4H-copper, [11-20] axis strained uniaxially by +0.5%
functional: DFT (LDA)
V/N: 10.9 Å³/atom
experiment: unstrained Cu (Fm-3m): volume 11.58 Å³/atom (diffraction)

Co2NiPAs2 (No. 36)
functional: DFT-PBE
V/N: 13.3 Å³/atom

NaCl-type indium monotelluride
functional: DFT-r2SCAN
V/N: 30.2 Å³/atom
experiment: volume 29.22 Å³/atom (diffraction)

LuRu2Si2 (No. 139)
functional: DFT-PBEsol
V/N: 15.9 Å³/atom
experiment: volume 16.11 Å³/atom (diffraction)

CdMnSSe (No. 160)
functional: PET-OMat-S (machine-learned potential)
remark: not the ground state
V/N: 20.6 Å³/atom

Pb2ZrSnO6 (No. 123)
functional: SevenNet-l3i5 (machine-learned potential)
V/N: 14.5 Å³/atom

HZO (No. 115)
functional: DFT (LDA)
V/N: 10.7 Å³/atom

Ag2Cu3InSn2 (No. 6)
functional: DFT-r2SCAN
V/N: 18.0 Å³/atom

CeMo2CSi2 (No. 123), under biaxial strain of +1% in the (110) plane
functional: DFT-PBEsol
V/N: 15.6 Å³/atom

B2 SiRu
functional: AM05+SOC
V/N: 12.3 Å³/atom

Li3SrInTe4 (P-43m)
functional: SevenNet-0+D3(BJ) (machine-learned potential)
V/N: 32.8 Å³/atom

4H-germanium (No. 194)
functional: Tersoff (force field)
V/N: 22.6 Å³/atom
experiment: Ge (Fd-3m): volume 22.64 Å³/atom (298 K, diffraction)

CdHg3Te4 (P-43m)
functional: Stillinger-Weber (force field)
V/N: 33.8 Å³/atom

ZnPtAgGa (No. 216)
functional: DFT-PBEsol
V/N: 15.1 Å³/atom

NbWTe4 (No. 187)
functional: rev-vdW-DF2
V/N: 26.0 Å³/atom

beta-iron monoboride (No. 62), under biaxial strain of -1.2% in the (100) plane
functional: MACE-MPA-0 (machine-learned potential)
V/N: 7.7 Å³/atom
experiment: unstrained FeB (Pnma): volume 8.23 Å³/atom (300 K, diffraction)